DFT results

DFT (LDA) run on W2Mo3Se10 (space group Cm) finished: calculated band gap = 0.90 eV; vs experiment: Mo0.6W0.4Se2 (alloy, P63/mmc): smallest direct gap = 1.55 eV (single crystal, 300 K, A exciton transition energy, exciton binding not added, piezoreflectance)
DFT-HSE06 run on RaAg2SnSe4 (space group I222) finished: calculated band gap = 1.13 eV
rev-vdW-DF2 run on Mg2HfO4 (magnesium hafnium oxide) (space group C2/m) finished: calculated band gap = 3.82 eV
DFT-HSE06 run on (110)-oriented intermetallic AgCu surface (space group P4/mmm), 8.2 Å film finished: calculated band gap = 0.00 eV
DFT-r2SCAN run on Ba2CaUO6 (barium calcium uranium oxide) (space group P2_1/c), (010) facet, 9.1 Å film finished: calculated band gap = 1.59 eV
DFT-r2SCAN run on intermetallic Pd3PtAu2Zn2 (space group I4mm) finished: calculated band gap = 0.00 eV
DFT-HSE06 run on Ru2PtCuAl2 (space group P4/mmm), (110) surface, 4.3 Å film finished: calculated band gap = 0.00 eV
DFT-HSE06 run on CaAu2Si2 (calcium gold silicide), slab model of the (100) surface, about 11 Å thick, with Cu for the outermost Au finished: calculated band gap = 0.00 eV
DFT-HSE06 run on MgHg3SeTe3 (space group R3m) finished: calculated band gap = 0.17 eV
DFT-PBEsol run on intermetallic MnPdAl2 (space group P4/mmm) finished: calculated band gap = 0.00 eV
DFT-HSE06 run on Pd3Au4 (space group Immm), (010) surface, 5.9 Å film finished: calculated band gap = 0.00 eV
GW (G0W0 from r²SCAN) run on CdBr2 (cadmium bromide) (space group P6_3mc), nanosheet, 4 layers finished: calculated band gap = 5.12 eV; vs experiment: bulk CdBr2 (R-3m): optical gap = 4.96 eV (lowest exciton absorption band)
DFT-HSE06 run on SnGeS3 (space group P2_1/c) finished: calculated band gap = 2.21 eV; vs experiment: band gap = 2.23 eV
DFT-HSE06 run on Sr2Ag2Ge (strontium silver germanide), slab model of the (010) surface, about 12 Å thick (on the ordered crystal's own axes), with Zn for the outermost Ag finished: calculated band gap = 0.00 eV
optB86b-vdW run on intermetallic TaNbIn (space group I4mm) finished: calculated band gap = 0.00 eV
DFT-HSE06 run on ZrPdSi (space group P-62m), (10-10) surface, 5.7 Å film finished: calculated band gap = 0.00 eV
HSEsol run on (11-20)-oriented Mg2Pb3S4Se surface (space group R-3m), 4.0 Å film finished: calculated band gap = 3.13 eV
SCAN+rVV10 run on MoW2ZrS6Te2 (space group Imm2) finished: calculated band gap = 0.00 eV
HSEsol run on (11-20)-oriented Nb4InC2P surface (space group P-6m2), 4.8 Å film finished: calculated band gap = 0.00 eV
DFT-HSE06 run on (010)-oriented Ag2GeSSe2 surface (space group Cmc2_1), 10.7 Å film finished: calculated band gap = 1.70 eV
DFT-HSE06 run on (100)-oriented intermetallic Pt4Ni3Sn surface (space group I4/mmm), 3.9 Å film finished: calculated band gap = 0.00 eV
HISS run on intermetallic HfTiMoNi, slab model of the (110) surface, about 9 Å thick, with Pt for the outermost Ni finished: calculated band gap = 0.00 eV
rMS-RPBEl run on Nb8In (space group I4/mmm), (110) surface, 6.9 Å film finished: calculated band gap = 0.00 eV
DFT-PBEsol run on (10-11)-oriented intermetallic V5Co8 surface (space group R-3m), 7.8 Å film (remark: doubtful) finished: calculated band gap = 0.00 eV
DFT-HSE06 run on Ta6Al7 (space group R-3m) finished: calculated band gap = 0.00 eV
DFT-r2SCAN run on CsInBr3 (cesium indium bromide) (space group P-1), (010) facet, 15.0 Å film finished: calculated band gap = 3.20 eV
DFT-HSE06 run on GeBiGaTe4 (space group C2/m) finished: calculated band gap = 0.00 eV
MS1 run on MgCd3Zn2Te4S2 (space group Cm) finished: calculated band gap = 1.10 eV
DFT-r2SCAN run on (11-20)-oriented intermetallic HfPdNiAl surface (space group P-6m2), 4.1 Å film finished: calculated band gap = 0.00 eV
HISS run on KSnFI2 (space group P2_1/m), nanosheet, 1 layer finished: calculated band gap = 3.67 eV
MS1 run on (010)-oriented ordered Bi2S2.5Se0.5 surface (space group C2/m), 8.1 Å film finished: calculated band gap = 0.94 eV
DFT-HSE06 run on intermetallic SrSc4Zn5, slab model of the (110) surface, about 7 Å thick (on the ordered crystal's own axes), with Ba for the outermost Sr finished: calculated band gap = 0.00 eV